formula & space group & system & experimental value & functional & remark & result \\
\hline
Lu16V15O60(PO4) & I-4m2 & - & - & HSE06 hybrid DFT & - & calculated band gap with spin-orbit coupling 4.51 eV \\
Al$_5$Ge & Cmmm, no. 65 & carbon interstitial & - & r2SCAN meta-GGA & - & binding energy of one added C atom -1.15 eV; volume that one added C atom takes up 6.4 Å³; change of the cell's net moment with one C atom added 0.00 μB \\
VTe4 & P4/mcc & interstitial F & - & r2SCAN+rVV10 & with the framework broken & binding energy of one added F atom 1.65 eV \\
NaAg7Cd4Ge4S16 & P1 & - & - & r2SCAN meta-GGA & - & shear modulus 15 GPa; Young's modulus 41 GPa \\
BiRhSe & P213 & - & - & r2SCAN+rVV10 & - & shear modulus 64 GPa; Young's modulus 163 GPa \\
(010)-oriented orthorhombic perovskite cesium strontium chloride surface & - & - & - & r2SCAN+rVV10 & - & surface energy 0.30 J/m² \\
(331)-oriented TlBa$_2$SbO$_6$ surface & Fm$\bar{3}$m, no. 225 & - & - & r2SCAN meta-GGA & may be polar & surface energy 1.11 J/m² \\
(30$\bar{3}$1)-oriented LaNi$_2$Ga$_3$ surface & P6/mmm, no. 191 & no spin & - & r2SCAN meta-GGA & - & surface energy 1.29 J/m² \\
KGeIO$_6$ & P312, no. 149 & - & - & an optimally tuned hybrid with spin-orbit coupling & - & calculated band gap 6.20 eV \\
Sr$_6$Cu$_3$N$_5$ & P4$_2$mc, no. 105 & hydrogen interstitial & - & r2SCAN meta-GGA & may include the filling of a band & binding energy of one added H atom -0.11 eV \\
(100)-oriented Ni$_2$Zn$_3$Ge surface & Fd$\bar{3}$m, no. 227 & - & - & the study of adsorption in HSE06+D4 (starting from r2SCAN's structures) & - & adsorption energy of COOH by HSE06+D4 -1.23 eV; adsorption energy of COOH less that of HCOO by HSE06+D4 0.90 eV; adsorption energy of HCOO by HSE06+D4 -2.14 eV \\
(110)-oriented Ga$_2$GeS surface & I$\bar{4}$2d, no. 122 & - & - & the study of adsorption in HSE06 (starting from r2SCAN's structures) & - & adsorption energy of CO by HSE06 -0.20 eV \\
K$_2$Hg$_2$NiBr$_8$ & C2/m, no. 12 & - & - & r2SCAN+rVV10 & - & formation energy -0.99 eV per atom \\
Al4C2SeS & I-4 & Mn on Al's site & - & the study of a defect (r2SCAN, along one configuration coordinate) & - & width of the defect's emission band at half its height, at 300 K 0.42 eV; defect's Huang-Rhys factor 5.9 \\
SrSi2-type barium disilicide & - & - & BaSi2 (Pnma): bulk modulus 27.94 GPa (powder, high-pressure X-ray diffraction) & r2SCAN meta-GGA & - & bulk modulus 57 GPa \\
Sr4Hf3O10 & I4/mmm & - & - & DD-r2SCANH with spin-orbit coupling & - & excess of the least direct gap over the band gap by DD-r2SCANH 0.16 eV \\